monoclinic MgGeO₃ in P2₁/m, +1.2% biaxial strain in the (001) plane by rVV10 => volume 12.6 Å³ per atom [expt.: unstrained MgGeO3 (C2/c): volume 10.88 Å³/atom (293 K, diffraction)]
orthorhombic Rb₄IBr₃F₄ in Amm2 by PET-MAD-S 1.6 (machine-learned potential) => energy of formation -2.05 eV per atom
trigonal Mg₂Hf₄CN in P3̄m1 by SCAN => volume 17.4 Å³ per atom
tetragonal Li₂ScGaTe₄ in I4̄ by DD-r2SCANH => theoretical band gap 2.64 eV
SnGe in P-3m1, at 4 GPa by DFT (PBEsol) (remark: without LO-TO splitting) => top optical phonon 250 cm⁻¹
trigonal YScAlN₃ in P3m1, +0.8% uniaxial strain along [1-100] by AM05 => theoretical smallest direct gap 1.391 eV
ScSI in R-3m, on the lattice of YSI by HSE06+D3(BJ) => theoretical band gap 2.82 eV
monoclinic Lu₄Te₃SeS₃ in C2 by AK13 => hole mass (harmonic mean over directions) 0.754 m_e
orthorhombic MnCd₃O₄ in Pmmm, on the lattice of MgCd3O4 by hybrid DFT (HSE06) => net moment 0.62 μB per atom
cubic TiPd₇ in Fm3̄m, +1.5% biaxial strain in the (001) plane by hybrid DFT (HSE06) => theoretical band gap 0.00 eV
monoclinic Hf₃N₄ in C2/m, -1.5% biaxial strain in the (001) plane by DFT (r2SCAN) => energy relative to the unstrained cell 7.955 meV/atom, mean in-plane stress, positive in tension -6.598 GPa
tetragonal LaRh₂B₂N in I4/mmm by LAK => theoretical band gap 0.00 eV
trigonal RbSrRhF₆ in P312 by DFT (LDA) => theoretical band gap 1.89 eV
cubic perovskite BaSiO₃ by hybrid DFT (HSE06) => mean electron mass 0.26 electron masses
trigonal TaCrC in P3m1, +1.5% biaxial strain in the (11-20) plane, other dimensions held by DFT (r2SCAN) => lowest optical phonon at the zone centre (negative if imaginary) 178.8 cm⁻¹
monoclinic Sr₂Sc₂O₅ in C2/m by DFT (r2SCAN) (remark: without LO-TO splitting) => top optical phonon 575 cm⁻¹
CaYCuAl in F-43m by PBEsol+SOC => volume 22.4 Å³ per atom
tetragonal TaNi₅Al₄ in P4/mmm by hybrid DFT (HSE06) => energy of formation -0.60 eV per atom
tetragonal SrMo₂Si₂C in P4/mmm, +1.2% shear strain between [100] and [001] by PET-OMAD-S (machine-learned potential) => lowest optical phonon at the zone centre (negative if imaginary) 143.9 cm⁻¹
tetragonal Ba₃Bi₂O₅Se in P4/mmm by hybrid DFT (HSE06) => theoretical smallest direct gap 0.986 eV
orthorhombic BaSr₅Si₂O₁₀ in Fmm2, -1.2% biaxial strain in the (001) plane by GW (G0W0 from r2SCAN) => theoretical smallest direct gap 5.683 eV
monoclinic LaBiO₂Se in P2₁/m, -3% uniaxial strain along [001] by DFT (r2SCAN) (remark: without LO-TO splitting) => top optical phonon 441 cm⁻¹
monoclinic TlIn₂H₃F₆ in C2/m by DFT (r2SCAN) => energy of formation -1.71 eV per atom
monoclinic NbOIBr₂ in C2 by DD-r2SCANH => theoretical band gap 2.55 eV
MoSi2-type Ti₂Pd by rev-vdW-DF2 => lowest optical phonon at the zone centre (negative if imaginary) 153.1 cm⁻¹
cubic MgCdAg₂ in Fm3̄m by LAK => volume 20.0 Å³ per atom [expt.: volume 18.29 Å³/atom (diffraction)]
trigonal SrAg₂Se₂ in P3̄m1 by DFT (r2SCAN) => energy of formation -1.03 eV per atom
hexagonal YAg in P6₃/mmc by DFT (LDA) (remark: doubtful) => mean Fermi velocity 3.805 10⁵ m/s
trigonal MoPt₂Se₄Te₂ in P3̄m1 by optB88-vdW => density of states within about 0.2 eV of the Fermi level 0.499 states/eV per atom, spin polarisation near the Fermi level 15.35 %, largest spin moment on one atom 0.241 μB
tetragonal Sc₂NbGaC in P4/mmm by BEEF-vdW => density of states within about 0.2 eV of the Fermi level 0.634 states/eV per atom
orthorhombic ZrNb₂Si₆ in C222 by PET-MAD-S 1.6 (machine-learned potential) => lowest optical phonon at the zone centre (negative if imaginary) 158.7 cm⁻¹
trigonal Rb₃HCl₂ in P3̄m1 by PET-MAD-S 1.6+D3(BJ) (machine-learned potential) => shear modulus (Hill average) 8.61 GPa, Young's modulus (Hill average) 21.63 GPa, elastic constant C11 25.62 GPa, elastic constant C12 7.88 GPa, elastic constant C13 11.63 GPa, elastic constant C33 19.62 GPa